Compound	Symmetry	Functional	Result	measured
beta-HfF4	-	DFT-r2SCAN	volume 12.0 Å³ per atom	volume 11.89 Å³/atom (diffraction)
BiMg2O2(AsO4)	Cmcm	DFT-r2SCAN	electronic permittivity by r2SCAN 3.44	-